Computed values

At the r²SCAN+rVV10 level, Pb2IBr2Cl [Pmc21] shows an E_form of -1.07 eV per atom.
At the r2SCAN level, KLi3Br4 [I-42m] shows an average volume per atom of 27.0 Å³ per atom.
At the r2SCAN level, Ba3Ga3Si2AsO14 [P321] shows an E_form of -2.65 eV per atom.
At the r²SCAN+rVV10 level, NaMgBi [Pnma] shows an average volume per atom of 27.5 Å³ per atom.
At the isotropic Eliashberg theory in PBEsol level, ScHf3Ti2C [R3m] shows an isotropic Eliashberg Tc of 0.5 K.
At the r²SCAN+D4 level, BiCl2 [Ccce] shows a total magnetic moment per atom of 0.00 μB/atom.
According to r2SCAN, Y4SiSb2Br [I4/mmm] has an average volume per atom of 27.9 Å³ per atom.
According to HSE06, chalcopyrite magnesium silicon arsenide has a calculated min. direct gap of 1.82 eV, a calculated density of 3.58 g/cm3 and an energy relative to competing phases of -14 meV per atom. When it is measured, the optical gap is 1.83 eV (at an unstated temperature).